Fr4OCl2 [I4/mmm, No. 139] by r²SCAN => heat of formation -1.63 eV atom⁻¹
Rb3RhCl2F4 [C2/m, No. 12] by LDA (remark: doubtful: it includes the strain energy of another functional's geometry) => heat of formation -2.17 eV atom⁻¹
BeZnS2 [Cm], (010) surface, 7.2 Å film by BEEF-vdW (remark: doubtful: it includes the strain energy of another functional's geometry) => surface energy σ 0.52 J/m^2
Mg3AuN (magnesium gold nitride) [Pm-3m, No. 221] by SCAN => mean density of states in a window of roughly ±0.4 eV centred on EF 0.300 states/eV per atom
(010)-oriented ordered In0.5Al0.5N surface [Pna21, No. 33], 13.3 Å thick by HSE06 => ionization potential (IP) 6.20 eV
Mn3Ru2CoAs3 (manganese ruthenium cobalt arsenide) [Amm2, No. 38] by r²SCAN => V/N 14.2 A^3/atom
Ag-In compound AgIn4 [I4/mmm, No. 139], neutral C interstitial, silver-rich, 25 atoms/cell by MS-PBEl (remark: doubtful: it includes the strain energy of another functional's geometry) => formation enthalpy 3.20 eV
Pb6S2Se3Te [P-1, No. 2], neutral Pb vacancy (next to 2 S, 3 Se and 1 Te), cell size N_atoms = 36 by r²SCAN => average outward movement of the atoms coordinating the defect site 0.084 Å, maximum displacement of a host atom from its unrelaxed position 0.282 Å
SrZnO2 [Pnma] by rigid-ion Morse (force field) => V/N 13.9 A^3/atom [measured: volume = 13.90 Å³/atom (diffraction)]
Au-In-Sn compound Au2InSn3 [P-6m2, No. 187], Au-site Zn (next to 1 Au, 1 In and 6 Sn), site fraction 1/12 by PBEsol => mean density of states in a window of roughly ±0.4 eV centred on EF 0.433 states/eV per atom
TlF3 (thallium fluoride) [Pnma, No. 62], (010) facet, 7.1 Å thick by HSE06 => calculated VBM–CBM gap 3.84 eV
Pt-Pd-Ni compound Pt2PdNi6 [P42/mnm, No. 136] by optPBE-vdW (remark: doubtful: it includes the strain energy of another functional's geometry) => heat of formation -0.02 eV atom⁻¹
GeAs2Te4 [R-3m, No. 166], Te-site I (6-fold site), site fraction 1/16 by vdW-DF (remark: doubtful: it includes the strain energy of another functional's geometry) => substitutional energy -0.56 eV
Ta2NbSbO10 [Pm, No. 6] by PBEsol => mass density 5.289 g/cm^3, average nearest-neighbor distance 1.877 Å, cell length a 5.267 Å, unit-cell parameter b 3.530 Å, cell parameter along the c axis 12.44 Å, conventional-cell β 90.22 deg
Ru-Ni-Cu compound Ru3NiCu3 [Fmm2, No. 42] by r²SCAN => mean density of states in a window of roughly ±0.4 eV centred on EF 0.965 states/eV per atom
Mg3Y3CuZnAl [P-6], neutral Y vacancy, 27-atom cell by HSEsol => mean density of states in a window of roughly ±0.4 eV centred on EF 0.590 states/eV per atom
Zr-Mn-Cu compound Zr6MnCu [Cmmm, No. 65] by r²SCAN => cell length a 6.500 Å, unit-cell parameter b 15.10 Å, cell parameter along the c axis 3.245 Å, mass density 6.944 g/cm^3, average nearest-neighbor distance 2.862 Å, mean nearest-neighbour (NN) distance of copper for a coordination number of 14 3.084 Å
brownmillerite Ca2Al2O5, Al-site Zn (6-fold site), site fraction 1/8 by PBEsol => substitutional energy 5.82 eV
Y8CSe3S4 [R-3m, No. 166], neutral S vacancy (site 2 of 2), 32-atom supercell, referenced to the pure elements by r2SCAN+SOC (remark: doubtful: it includes the strain energy of another functional's geometry) => formation enthalpy 4.84 eV
Mg-Ir-In compound MgIr2In [Fm-3m, No. 225], (110) facet, 6.7 Å thick by r²SCAN => calculated VBM–CBM gap 0.00 eV
CrRh3 [Pm-3m], Pt substituting for Rh, 16.7% Pt by OFR2 => mean density of states in a window of roughly ±0.4 eV centred on EF 1.062 states/eV per atom, spin polarization P close to the Fermi level 32.58 %, total magnetization of the cell 3.289 Bohr magnetons, largest local magnetic moment (spin contribution) 2.367 Bohr magnetons
Zr-V-Pt compound Zr2V3Pt [P63/mmc, No. 194], (10-10) facet, 13.2 Å thick by r2SCAN+SOC => mean density of states in a window of roughly ±0.2 eV centred on EF 1.104 states/eV per atom
Ca3Ni7B2 [C2/m] by r²SCAN => cell length a 8.838 Å, unit-cell parameter b 5.101 Å, cell parameter along the c axis 7.625 Å
Cs-Cd-Zn-Pb compound Cs4CdZnPb2 [C2/m, No. 12], neutral Cd vacancy, 32-atom supercell, referenced to the pure elements by PBEsol => formation enthalpy 0.88 eV